| Formula | Space group | Method | Calculated widest gap near the Fermi level [eV] | Calculated gap between filled and empty levels [eV] | expt. |
|---|---|---|---|---|---|
| tetragonal Ti$_2$ZrPb$_3$O$_9$ | P4mm | r²SCAN+rVV10 | 1.978 | 1.978 | - |
| triclinic bismuth monoiodide | P$\bar{1}$ | HSE06@PBE | 0.905 | 0.905 | BiI (C2/m): band gap = 0.17 eV (roughly, a direct gap, at 80 K, by angle-resolved photoemission, on a single crystal) |